Simulation summary

According to r2SCAN, a neutral Cd-on-Mg antisite (site 2 of 2) in MgCdS2 (P3m1) (32-atom cell) has a computed largest energy gap near the Fermi level of 2.277 eV and a computed energy gap between occupied and unoccupied states of 2.277 eV.

According to HSE06+D3(BJ), Sb at the S position (site 5 of 5) in W₂Mo₂S₅Se₃ (Cm) (10% Sb doping) (remark: doubtful: a hybrid seldom loses a moment, so this one has probably kept a false state from its start) has a computed largest energy gap near the Fermi level of 1.071 eV, a computed energy gap between occupied and unoccupied states of 0.000 eV, a net magnetic moment of the simulation cell (spin only) of 0.000 μ_B and a max. atomic spin moment ms of 0.001 μ_B.

At the PBEsol level, Ge at the P position in beta′-LiNiPO₄ (1-in-6 replacement) (remark: doubtful: the moment doesn't fit the electron count, so bands are partly filled on this k-mesh) shows a computed largest energy gap near the Fermi level of 0.469 eV and a computed energy gap between occupied and unoccupied states of 0.000 eV. Experiment gives undoped LiNiPO4 (Pnma) an optical gap of 5.1 eV (powder, main absorption edge in diffuse reflectance).

At the HSE06 level, the neutral N vacancy (site 2 of 2) in Ga₄N₃P (Pmn2₁) (32-atom supercell) (remark: doubtful) shows a computed largest energy gap near the Fermi level of 1.585 eV, a net magnetic moment of the simulation cell (spin only) of 0.000 μ_B and a max. atomic spin moment ms of 0.000 μ_B.

At the r²SCAN50 level, WMo₃S₄Se₄ (Pmm2) shows a computed largest energy gap near the Fermi level of 3.271 eV and a computed energy gap between occupied and unoccupied states of 3.271 eV.

At the DD-r²SCANH level, As at the N position (2-fold site) in CaN₆ (Fddd) (1-in-36 replacement) shows a computed largest energy gap near the Fermi level of 5.175 eV and a computed energy gap between occupied and unoccupied states of 5.175 eV.

At the HSE06+D3(BJ) level, HfS₃ (P2₁/m) shows a computed largest energy gap near the Fermi level of 1.975 eV and a computed energy gap between occupied and unoccupied states of 1.975 eV. In experiments on it, the band gap is 1.95 eV.

At the HSE06 level, Ge at the In position (site 2 of 2) in YScIn₂N₄ (C2/m) (12.5% Ge doping) shows a computed largest energy gap near the Fermi level of 1.938 eV and a computed energy gap between occupied and unoccupied states of 0.000 eV.

According to HSE06, BaTi5O11 (P21/c) has a computed largest energy gap near the Fermi level of 4.377 eV and a computed energy gap between occupied and unoccupied states of 4.377 eV.

At the EV93 level, Sn at the In position (site 1 of 7) in a sheet of In₇GaSe₅S₃ (1-in-14 replacement) shows a computed largest energy gap near the Fermi level of 1.446 eV and a computed energy gap between occupied and unoccupied states of 0.000 eV.

At the optB86b-vdW level, Sc3AuO6 (P-1) shows a computed largest energy gap near the Fermi level of 1.889 eV and a computed energy gap between occupied and unoccupied states of 1.889 eV.

According to HSE06, Mo at the Zn position in zinc-blende ZnTe (1-in-16 replacement) (remark: doubtful) has a computed largest energy gap near the Fermi level of 1.492 eV. Measurements on undoped ZnTe (F-43m) find a band gap of 2.39 eV (2 K).

According to DD-r²SCANH, V substituting for Hf (site 1 of 2) in Pb3Hf2TiO9 (P3m1) (1 in 4) has a computed largest energy gap near the Fermi level of 2.996 eV, a computed energy gap between occupied and unoccupied states of 2.996 eV, a net magnetic moment of the simulation cell (spin only) of 1 μ_B and a max. atomic spin moment ms of 1.000 μ_B.

According to HSE06, TiMn₂S₆ (P3̄m1) has a computed largest energy gap near the Fermi level of 0.285 eV, a computed energy gap between occupied and unoccupied states of 0.285 eV and a max. atomic spin moment ms of 3.295 μ_B.

According to HSE06, N at the O position in Ba₂YAuO₆ (Fm3̄m) (1-in-24 replacement) (remark: doubtful: the run may have ended in a false, metastable or unconverged electronic or spin state) has a computed largest energy gap near the Fermi level of 1.685 eV and a computed energy gap between occupied and unoccupied states of 0.000 eV.

At the r2SCAN level, LiSrP (P4/nmm) shows a computed largest energy gap near the Fermi level of 1.219 eV and a computed energy gap between occupied and unoccupied states of 1.219 eV.

At the HISS level, BaCaBiBr (R3̄m) shows a computed largest energy gap near the Fermi level of 2.641 eV and a computed energy gap between occupied and unoccupied states of 2.641 eV.

According to r²SCANh, O at the N position in Ca₂NiN₂ (I4/mmm) (1-in-12 replacement) has a computed largest energy gap near the Fermi level of 1.495 eV, a computed energy gap between occupied and unoccupied states of 1.495 eV, a net magnetic moment of the simulation cell (spin only) of 1 μ_B and a max. atomic spin moment ms of 1.239 μ_B.

At the PBEsol level, a neutral O vacancy (site 1 of 2) in TlMo2O2Cl7 (P-1) (24-atom cell) (remark: doubtful) shows a computed largest energy gap near the Fermi level of 1.009 eV and a computed energy gap between occupied and unoccupied states of 0.105 eV.

At the HSE06 level, Ge at the Al position (site 2 of 2) in Ga₄Al₂BP₇ (R3m) (1-in-6 replacement) shows a computed largest energy gap near the Fermi level of 1.298 eV, a computed energy gap between occupied and unoccupied states of 0.000 eV and a max. atomic spin moment ms of 0.056 μ_B.

According to HISS, Cs₂Li₂HfSe₄ (C222) has a computed largest energy gap near the Fermi level of 3.961 eV and a computed energy gap between occupied and unoccupied states of 3.961 eV.

At the rSCAN level, a neutral As antisite on the P site (site 4 of 5) in In₃Al₃P₅As (Pmm2) (24-atom supercell) shows a computed largest energy gap near the Fermi level of 1.577 eV and a computed energy gap between occupied and unoccupied states of 1.577 eV.

According to HSE06, a neutral Sb antisite on the S site (site 3 of 4) in a sheet of Sb₆S₄Se₂Te₃ (30-atom supercell) has a computed largest energy gap near the Fermi level of 0.836 eV and a computed energy gap between occupied and unoccupied states of 0.000 eV.

According to HSE06, Sb₂Se₂Te (R3m) has a computed largest energy gap near the Fermi level of 0.615 eV and a computed energy gap between occupied and unoccupied states of 0.615 eV.

At the DD-r²SCANH level, a neutral K-on-Fr antisite in Fr2KYBr6 (Fm-3m) (40-atom cell) shows a computed largest energy gap near the Fermi level of 6.861 eV and a computed energy gap between occupied and unoccupied states of 6.861 eV.

According to GW (G0W0 from r²SCAN), Ir at the Te position in TeO₃ (R3̄c) (1-in-8 replacement) has a computed largest energy gap near the Fermi level of 1.628 eV and a computed energy gap between occupied and unoccupied states of 1.628 eV. As measured, undoped TeO3 (VF3-type rhombohedral (phase I, beta-TeO3), R-3c) has a band gap of 3.25 eV (powder).

According to HSE06, CsCdBr₃ (P6₃/mmc) has a computed largest energy gap near the Fermi level of 4.158 eV and a computed energy gap between occupied and unoccupied states of 4.158 eV. In the lab, CsCdBr3 (P63/mmc) shows an optical gap of 4.1 eV (experimental value quoted from earlier work).

According to HSE06, Pb at the Au position in Cs₅AuO₂Se (P4/mmm) (1-in-4 replacement) has a computed largest energy gap near the Fermi level of 1.074 eV, a computed energy gap between occupied and unoccupied states of 1.074 eV, a net magnetic moment of the simulation cell (spin only) of 1 μ_B and a max. atomic spin moment ms of 0.160 μ_B.

According to r²SCAN+rVV10, Mg₂Zn₂S₃Se (Pm) has a computed largest energy gap near the Fermi level of 2.858 eV and a computed energy gap between occupied and unoccupied states of 2.858 eV.

At the HSE06 level, the neutral Sb vacancy in B₃PAsSb (Cm) (36-atom supercell) shows a computed largest energy gap near the Fermi level of 0.262 eV, a computed energy gap between occupied and unoccupied states of 0.262 eV, a net magnetic moment of the simulation cell (spin only) of 1 μ_B and a max. atomic spin moment ms of 0.295 μ_B.

At the r2SCAN level, S at the O position in CaCu₃Sn₄O₁₂ (Im3̄) (1-in-24 replacement) shows a computed largest energy gap near the Fermi level of 1.008 eV and a computed energy gap between occupied and unoccupied states of 1.008 eV.

According to HISS, a neutral Ga antisite on the I site (2-fold site) in GaI₂ (C2/m) (24-atom supercell) has a computed largest energy gap near the Fermi level of 1.339 eV and a computed energy gap between occupied and unoccupied states of 1.339 eV.